* ZnTiO3 (Pna2_1): r2SCAN meta-GGA (remark: without LO-TO splitting) highest optical phonon frequency at Γ 777 cm^-1
* InGa2N3 (I-4m2), -2% uniaxial strain along [001]: DFT (PBEsol) (remark: without LO-TO splitting) highest optical phonon frequency at Γ 639 cm^-1
* TiHfCN (P4/mmm), +1.6% uniaxial strain along [001]: PET-OMAD-S (machine-learned potential) (remark: without LO-TO splitting) highest optical phonon frequency at Γ 629 cm^-1
* LuYO3 (P3m1): DFT-LDA (remark: without LO-TO splitting) highest optical phonon frequency at Γ 542 cm^-1
* ordered MoS0.5Se1.5, two-dimensional structure: DFT-LDA (remark: without LO-TO splitting) highest optical phonon frequency at Γ 421 cm^-1
* ordered Mg0.5Zn0.5O (R-3m): DFT (PBE) (remark: without LO-TO splitting) highest optical phonon frequency at Γ 521 cm^-1
* ZrS2, two-dimensional structure, +0.75% uniaxial strain along a shortest lattice vector: WC (remark: without LO-TO splitting) highest optical phonon frequency at Γ 342 cm^-1
* CuGaSeTe (I2_12_12_1), +3% biaxial strain in the (001) plane, other dimensions held: PET-MAD-S 1.6 (machine-learned potential) (remark: without LO-TO splitting) highest optical phonon frequency at Γ 204 cm^-1
* HfZrRuN3 (P2_1/m): PET-OMat-S (machine-learned potential) (remark: without LO-TO splitting) highest optical phonon frequency at Γ 620 cm^-1
* beta-PbF2: DFT (PBE) (remark: without LO-TO splitting) highest optical phonon frequency at Γ 240 cm^-1; vs lab value: highest zone-centre phonon 257 cm⁻¹ (300 K, Raman scattering)
* PbSi3C4 (Pmm2): PET-MAD-S 1.6 (machine-learned potential) (remark: without LO-TO splitting) highest optical phonon frequency at Γ 853 cm^-1
* Au2NaClBr2 (P3m1), at 1 GPa: DFT (PBE) (remark: without LO-TO splitting) highest optical phonon frequency at Γ 158 cm^-1
* TiO2 (P3_221), on the lattice of SnO2: DFT (PBEsol) (remark: without LO-TO splitting) highest optical phonon frequency at Γ 935 cm^-1; vs lab value: unstrained TiO2 (rutile, P42/mnm): highest zone-centre phonon 826 cm⁻¹ (Raman)
* galena (PbS) (Fm-3m), +1% biaxial strain in the (001) plane: DFT (PBE) (remark: without LO-TO splitting) highest optical phonon frequency at Γ 52 cm^-1; vs lab value: unstrained PbS (Fm-3m): highest zone-centre phonon 65 cm⁻¹ (at 300 K)
* FeCoO2 (P3m1): MACE-MPA-0 (machine-learned potential) (remark: without LO-TO splitting) highest optical phonon frequency at Γ 475 cm^-1
* alpha-Bi2Se3: PBE+D3(BJ) (remark: without LO-TO splitting) highest optical phonon frequency at Γ 179 cm^-1; vs lab value: highest zone-centre phonon 172.5 cm⁻¹ (Raman)
* B2NP (R3m), +1% biaxial strain in the (0001) plane: DFT-LDA (remark: without LO-TO splitting) highest optical phonon frequency at Γ 1002 cm^-1
* spinel FeCo2O4: PET-OMat-S (machine-learned potential) (remark: without LO-TO splitting) highest optical phonon frequency at Γ 1060 cm^-1
* PtCoGeSi (P2_1): PET-OMat-S (machine-learned potential) (remark: without LO-TO splitting) highest optical phonon frequency at Γ 377 cm^-1
* La2TiCoS6 (Fm-3m): SevenNet-l3i5 (machine-learned potential) (remark: without LO-TO splitting) highest optical phonon frequency at Γ 434 cm^-1
* CrFeCo4Ge2 (R-3m): PET-OMat-S (machine-learned potential) (remark: without LO-TO splitting) highest optical phonon frequency at Γ 266 cm^-1
* Ni7Al2Sn2 (P-6m2): PET-OMat-S (machine-learned potential) (remark: without LO-TO splitting) highest optical phonon frequency at Γ 312 cm^-1
* ordered Cd0.2Zn0.8S (R3m): DFT (PBEsol) (remark: without LO-TO splitting) highest optical phonon frequency at Γ 344 cm^-1
* zinc blende Si0.5Ge0.5: GFN1-xTB (tight binding) (remark: without LO-TO splitting) highest optical phonon frequency at Γ 332 cm^-1; vs lab value: Si0.5Ge0.5 (diamond-type random alloy, Fd-3m): highest zone-centre phonon 490 cm⁻¹ (film, 300 K, Raman scattering)